Computed values

Nb4Pt3P8 in P-4m2
functional: PBE
density of states within about 0.4 eV of the Fermi level: 0.463 states/eV per atom

rutile molybdenum dioxide, initially P21/c
functional: PBEsol
largest spin moment on one atom: 1.573 μB
energy relative to the rutile structure: -36.42 meV/atom

NaBiHf2O6 in I-42m
functional: PBEsol
electron effective mass: 0.46 m_e

TiGa2AlP4 in Pm
functional: LDA
remark: doubtful: it includes the strain energy of another functional's geometry
formation energy: -0.37 eV/atom

In2GaAl3N6 in Cm
functional: PBEsol
lattice constant a: 12.03 Å
lattice constant b: 3.245 Å
lattice constant c: 7.710 Å
density: 5.296 g/cm³
mean distance to the nearest neighbour: 1.939 Å
β of the conventional cell: 104.7 °

Ta4NbC5 in R-3m
functional: r²SCAN
formation energy: -0.72 eV/atom

MgCdZn2O4 in P3m1, P = 8 GPa
functional: HSE06@PBE
computed smallest direct gap: 2.083 eV

YIn3N4 in R-3m
functional: LDA
computed band gap: 0.72 eV

TaRuSi in Ima2
functional: PBEsol
computed band gap: 0.00 eV
experiment: band gap 0 eV (oI36, a metal, no gap)

LaCu3Sn2 in P6/mmm
functional: PET-OMat-S (machine-learned potential)
lowest optical phonon at the zone centre (negative if imaginary): -51.59 cm⁻¹

Ga2InBi3 in P-3m1
functional: PBE
volume: 28.4 Å³/atom

selenium in P3_121, +1% [0001] uniaxial strain
functional: optB88-vdW
volume: 26.9 Å³/atom
experiment: unstrained Se (P3121): volume 26.10 Å³/atom (diffraction)

IrCo2Ni in P-6m2
functional: PBEsol
formation energy: 0.08 eV/atom

TlLiI2 in P4/mmm
functional: PBEsol
electron effective mass: 0.49 m_e

LaCo9P4 in I4/mcm
functional: PBE
magnetic moment: 0.55 μB/atom

Ti2SiGe3 in C2, +0.5% [001] uniaxial strain
functional: r²SCAN
density of states within about 0.2 eV of the Fermi level: 0.339 states/eV per atom
energy relative to the unstrained cell: 0.282 meV/atom
uniaxial stress, positive in tension: 1.326 GPa